Simulation summary

* ordered Ge$_{0.75}$Si$_{0.25}$O$_2$ (P2/m), neutral Si antisite on the Ge site (SiGe) (site 1 of 2), 48-atom supercell: DFT-PBE calculated largest spacing between adjacent energy levels near the Fermi level 1.797 eV, calculated energy gap between occupied and unoccupied states 1.797 eV
* ordered InGa$_{0.5}$Al$_{0.5}$O$_3$ (Cm), neutral Al antisite on the In site (AlIn) (6-fold site), 30-atom supercell: HSE06@PBE calculated largest spacing between adjacent energy levels near the Fermi level 2.947 eV, calculated energy gap between occupied and unoccupied states 2.947 eV
* MoSSe (P-6m2), neutral Mo vacancy (VMo) (next to 6 Se), 24-atom supercell: DFT-HSE06 (remark: doubtful: the step to a band edge, which was taken from another method's bands, may not hold here) calculated largest spacing between adjacent energy levels near the Fermi level 0.251 eV, calculated energy gap between occupied and unoccupied states 0.251 eV [lab value: MoSSe (Janus 1H monolayer, P3m1): optical gap 1.75 eV (monolayer, 77 K, photoluminescence)]
* AlP (Imm2), under -1% of biaxial strain in the (110) plane: LAK calculated largest spacing between adjacent energy levels near the Fermi level 2.227 eV, calculated energy gap between occupied and unoccupied states 2.227 eV [lab value: unstrained AlP (sphalerite, F-43m): band gap 2.5 eV (298 K)]
* BiAgK$_2$ (Cmcm): PBE+D3(BJ) calculated largest spacing between adjacent energy levels near the Fermi level 0.642 eV, calculated energy gap between occupied and unoccupied states 0.642 eV
* Te$_5$Se$_7$ (P1), neutral Te vacancy (VTe) (site 2 of 5), 36-atom supercell: HSE03 calculated largest spacing between adjacent energy levels near the Fermi level 0.610 eV, calculated energy gap between occupied and unoccupied states 0.610 eV
* SnSi$_5$C$_6$ (C2), neutral C antisite on the Si site (CSi) (site 1 of 3), 36-atom supercell: HSE06@PBE calculated largest spacing between adjacent energy levels near the Fermi level 2.257 eV, calculated energy gap between occupied and unoccupied states 2.257 eV
* Sn2S3Se (P-1): SCAN calculated largest spacing between adjacent energy levels near the Fermi level 1.052 eV, calculated energy gap between occupied and unoccupied states 1.052 eV
* MgZn4O5 (R3m): HSE06@PBE calculated largest spacing between adjacent energy levels near the Fermi level 2.753 eV, calculated energy gap between occupied and unoccupied states 2.753 eV [lab value: Mg0.2Zn0.8O (wurtzite, P63mc): band gap 3.58 eV (film, 300 K, UV-Vis transmittance and reflectance)]
* Cd2Zn2S3Se (Pm), Sb substituting for S (site 2 of 3), 16.7% Sb: DFT-r2SCAN calculated largest spacing between adjacent energy levels near the Fermi level 0.721 eV, calculated energy gap between occupied and unoccupied states 0.000 eV
* GaLiAsI (R3m), neutral I antisite on the Li site (ILi), 28-atom supercell: HSE06@PBE calculated largest spacing between adjacent energy levels near the Fermi level 1.130 eV, calculated energy gap between occupied and unoccupied states 1.130 eV
* ordered AlSb$_{0.75}$As$_{0.25}$ (P-43m), neutral O interstitial defect (O$_\text{i}$), 32-atom supercell: MS2 calculated largest spacing between adjacent energy levels near the Fermi level 1.257 eV, calculated energy gap between occupied and unoccupied states 1.257 eV